trigonal Pb₃C₂Ge (P3m1, No. 156) was studied in GGA-PBE, where its formation energy from the elements equals 1.1 eV atom⁻¹. Within r²SCAN, rhombohedral B₂AsN (R3m, No. 160) is found to have a density of 4.693 g/cm^3, an average nearest-neighbor distance of 1.722 Å, a lattice parameter a of 3.033 Å, a lattice parameter c of 29.45 Å and an average of the 4 shortest interatomic distances from the N site of 1.753 Å. Within GGA-PBE, trigonal Pd₃Au₂CuSn₆ (P3̄m1, No. 164) is found to have an atomic volume of 21 A^3/atom. Within HSE06@PBE, rhombohedral ordered MgSn₀.₅Ge₀.₅O₃ (R3, No. 146) (+1% uniaxial strain along [11-20]) is found to have a calculated minimum direct band gap of 4.699 eV. Within GGA-PBE, monoclinic YScGa₄N₆ (Cm, No. 8) (-2.4% biaxial strain in the (001) plane) is found to have a lattice parameter a of 5.719 Å, a cell parameter along the b axis of 9.932 Å, a lattice parameter c of 5.391 Å, a density of 5.388 g/cm^3, an average nearest-neighbor distance of 1.985 Å and a minimum first-shell distance around Y of 2.226 Å. Within GGA-PBEsol, rhombohedral LaBiFe₂O₆ (R3, No. 146) (+1.6% biaxial strain in the (0001) plane, other dimensions held) (remark: doubtful) is found to have a strain energy per atom of 7.157 meV/atom and an average in-plane normal stress (+ tensile, − compressive) of 5.995 GPa. Within GGA-PBEsol, hexagonal vanadium disilicide (-2.4% uniaxial strain along [11-20]) is found to have an atomic volume of 12 A^3/atom. Measurements on unstrained VSi2 (P6422) find a volume of 12.82 Å³/atom (diffraction). Within GGA-PBE, MoCrC2 (P63/mmc) (-3% biaxial strain in the (0001) plane) (remark: doubtful: the average over energy may be far from the value at the Fermi level itself, and can even change the other way) is found to have a near-Fermi-level density of states (DOS, window half-width ≈ 0.2 eV) of 0.310 states/eV per atom.